Computed values

Task: estimate the a learned potential, harmonic, on a structure that the potential relaxed and DFT didn't result for Bi₄AlB₁₁S₂₄ (space group P1).
Answer: lowest optical phonon at Γ (negative if imaginary) by a learned potential 22 cm⁻¹, highest phonon at Γ without the LO shift by a learned potential 1000 cm⁻¹, lowest phonon among the waves that double the cell (negative if imaginary) by a learned potential 11 cm⁻¹, most imaginary phonon (negative, or 0 if there is none) by a learned potential 0 cm⁻¹, top of the phonon spectrum by a learned potential 1010 cm⁻¹ and mean phonon frequency by a learned potential 352 cm⁻¹

Q: What does r²SCAN give for LaIr₂Si₂ (space group I4/mmm)?
A: The phonon-limited resistivity at 300 K along the best direction is 9.01 μΩ cm, the ratio of the highest to the lowest resistivity by direction is 2.79, the phonon-limited resistivity at 77 K by Ziman's formula in r2SCAN is 2.26 μΩ cm, the rise of the phonon-limited resistivity with temperature at 300 K in r2SCAN is 0.38 % per K, the Drude lifetime of the electrons at 300 K in r2SCAN is 18.3 fs and the plasma energy in r2SCAN is 4.12 eV.

Task: estimate the r²SCAN result for Si₇As (space group P4̄3m).
Answer: net moment 0.0 μB per atom

Q: What does r2SCAN+D4 give for As₅Te₇I (space group Cm)?
A: The holes' least distance to the next band, among the states near their edge is 0.30 eV, the hole mass in the lightest direction is 0.19 mₑ, the hole mass in the heaviest direction is 3.72 mₑ, the holes' distance to the next band at their edge is 0.45 eV and the mean mass of the heavier carrier is 0.49 mₑ.

Q: What does G0W0@r2SCAN give for RaAsS₃ (space group P2₁/c)?
A: The calculated excess of the least direct gap over the band gap by G0W0, before the exciton is 0.01 eV.

Task: estimate the r2SCAN+rVV10 result for LiNbCl6 (space group R-3).
Answer: density 2.83 g/cm³, energy above competing phases 21 meV/atom and cohesive energy 3.73 eV/atom

Q: What does r2SCAN+rVV10 give for LiSnN (space group R3̄m)?
A: The mean electron mass is 0.45 electron masses.

Q: What does r2SCAN+rVV10 give for rorisite (CaClF) (space group P4/nmm)?
A: The density is 3.11 g/cm³, the energy above competing phases is -44 meV/atom and the cohesive energy is 5.07 eV/atom.

Q: What does r²SCAN give for CdSiSe2S (space group C2221)?
A: The net moment is 0.0 μB per atom.

Q: What does a calculation of effective masses (r2SCAN on HSE06's structure, without spin-orbit coupling) give for calcite-type GaBO₃?
A: The mean hole mass is 2.38 mₑ, the density-of-states mass of the electrons is 0.66 mₑ, the electron mass in the lightest direction is 0.46 mₑ, the electron mass in the heaviest direction is 1.47 mₑ, the electrons' distance to the next band at their edge is 2.31 eV and the density-of-states mass of the holes is 10.46 mₑ.

Q: What does r2SCAN+rVV10 give for alpha-PbO?
A: The volume is 20 Å³ per atom.
In experiments on PbO (P4/nmm), the volume is 19.68 Å³/atom (77 K, diffraction).

Task: estimate the rev-vdW-DF2 result for α-ZrNCl.
Answer: net moment 0.0 μB per atom

Task: estimate the HSE06 result for Na₄ZnPCl₃ (space group P6₃/mmc).
Answer: calculated least direct gap 2.50 eV

Q: What does r2SCAN+rVV10 give for TaMoSe₄ (space group Pm)?
A: The volume is 21 Å³ per atom.

Task: estimate the PBEsol with the coupling to phonons result for NaPd₃H₂ (space group Cmmm).
Answer: Sommerfeld coefficient γ 4.23 mJ/(mol K²)

Q: What does r2SCAN+rVV10, from the optical spectrum give for AlB2-type BaGa₂?
A: The plasma energy of the free electrons is 2.94 eV.

Q: What does r²SCAN give for Cs₂ZrO₃ (space group Cmcm)?
A: The net moment is 0.0 μB per atom.

Task: estimate the r²SCAN result for HfZr₄C₅ (space group I4/m).
Answer: volume 13 Å³ per atom

Task: estimate the r2SCAN+rVV10 result for K₃TaO₄ (space group C2/m).
Answer: calculated band gap 4.5 eV

Task: estimate the r2SCAN+rVV10 result for LiSrNi2N2 (space group Amm2).
Answer: highest plasma frequency of any direction 8.60 eV and difference between the highest and the lowest plasma frequency 7.52 eV

Task: estimate the r²SCAN result for BaTb₂ZnO₅ (space group Pnma).
Answer: static permittivity 19

Q: What does r2SCAN+rVV10 give for Ba3RuN3 (space group P63/m)?
A: The energy of formation is -0.7 eV per atom.

Q: What does r²SCAN give for N3Br (space group Pm) (element: Br)?
A: The field gradient Vzz at Br is 117.60 10²¹ V/m², the asymmetry η of the gradient at Br is 0.01, the quadrupole coupling of ⁷⁹Br is 877.78 MHz and the quadrupole resonance frequency of ⁷⁹Br is 438.89 MHz.

Q: What does HSE06 with spin-orbit coupling give for WTeBr₄ (space group I4)?
A: The share of the conduction edge's spins on one axis in HSE06 is 50 %, the spin splitting at the conduction edge in HSE06 is 181 meV, the band gap with spin-orbit coupling in HSE06 is 1.56 eV, the spin splitting at the valence edge in HSE06 is 29 meV, the linear coefficient of the conduction edge's spin splitting in HSE06 is 0.54 eV Å and the overall share of the conduction edge's spins on one axis in HSE06 is 50 %.

Task: estimate the r2SCAN+rVV10 result for CsBeInF₄ (space group Pnma).
Answer: energy of formation -2.9 eV per atom

Q: What does HSE06, on the structure from r2SCAN, of the electrons alone, at long wavelengths give for Cd₂Ta₂O₆Se (space group Fd3̄m)?
A: The birefringence in HSE06 is 0.000 and the refractive index in HSE06 is 2.263.

Task: estimate the r2SCAN+rVV10 result for TlIBr (space group I4̄m2).
Answer: largest atomic moment 0.06 μB, magnetisation 0.01 T and size of the spin polarisation at Fermi level 4 %

Q: What does LDA against the same mixture give for Zr3Cu3Sb4 (space group I-43d) (compare: mixture)?
A: The energy in LDA above the mixture of its competing phases is 183 meV per atom.

Q: What does r²SCAN give for KNaTe (space group Pnma)?
A: The electronic permittivity is 4.00.

Task: estimate the Boltzmann equation in PET-MAD, on a structure that the potential relaxed and DFT didn't result for AgTaB₂O₆ (space group R3̄) (temperature: 300).
Answer: mean lattice thermal conductivity at 300 K by the Boltzmann equation in a learned potential 3.80 W/(m K), lattice thermal conductivity in its best direction at 300 K by the Boltzmann equation in a learned potential 4.69 W/(m K), lattice thermal conductivity in its worst direction at 300 K by the Boltzmann equation in a learned potential 2.02 W/(m K), ratio of the best direction's lattice thermal conductivity to the worst's at 300 K by the Boltzmann equation in a learned potential 2.33, mean lattice thermal conductivity with one isotope of each element at 300 K by the Boltzmann equation in a learned potential 3.83 W/(m K) and mean width of the phonons, as a share of their frequency, at 300 K by the Boltzmann equation in a learned potential 2.1 %

Q: What does r²SCAN give for rock-salt BaS (space group Fm-3m)?
A: The hole mass in the heaviest direction is 0.91 mₑ, the holes' distance to the next band at their edge is 0.00 eV, the electrons' least distance to the next band, among the states near their edge is 3.65 eV and the holes' least distance to the next band, among the states near their edge is 0.00 eV.

Task: estimate the HSE06 result for Rb2CdSnTe4 (space group I-42m).
Answer: calculated least direct gap 1.83 eV